DFT results

r2SCAN run on Cd1 F6 Mo1 (R-3) finished: volume = 15 Å³/atom
HSE06 run on MgCd2Hg2Se5 (Imm2) finished: volume = 29 Å³/atom
LDA run on L12 CoPt3, ferromagnetic alignment finished: volume = 14 Å³/atom; vs experiment: CoPt3 (Pm-3m): volume 14.06 Å³/atom (diffraction)
PBEsol run on Cu5 Mo1 (P-62m) finished: volume = 12 Å³/atom
HSE06 run on Be3 S5 Se2 Zn4 (R3m) finished: volume = 18 Å³/atom
r2SCAN+rVV10 run on C6H6N2O2Te (P-1) finished: volume = 11 Å³/atom
PBEsol run on Cd1 Hg1 S4 Sn2 (P2/m) finished: volume = 24 Å³/atom
PET-MAD-S 1.6 (machine-learned potential) run on Mo1 O12 W3 (I4mm), +2% (110) biaxial strain finished: volume = 14 Å³/atom
r2SCAN+D3(BJ) run on Al4 C1 Cl6 O1 (R3m), P = 0.5 GPa finished: volume = 25 Å³/atom
MACE-MPA-0 (machine-learned potential) run on Co5 Cu1 (Cmmm), +1.5% (100) biaxial strain finished: volume = 11 Å³/atom
PBEsol run on Cs1 K1 Se4 Tl2 (I422), I422-ordered, unlike-pair fraction 33% finished: volume = 31 Å³/atom
PBEsol run on Hf4Ti2SiGe3 (Amm2), +1.2% uniaxial strain along [100] finished: volume = 17 Å³/atom
EAM (force field) run on Co1 Fe1 Pt5 (R3m) finished: volume = 14 Å³/atom
PBEsol run on Al6 As1 N3 P2 (Pmm2), P = 8 GPa finished: volume = 12 Å³/atom
r2SCAN run on Cu2 Mn1 Rh5 (I4/mmm), +0.8% (100) biaxial strain finished: volume = 13 Å³/atom
optPBE-vdW run on Ag1 Bi1 S2 (R3m) finished: volume = 28 Å³/atom; vs experiment: Ag1 Bi1 S2 (P-3m1): volume 22.79 Å³/atom (diffraction)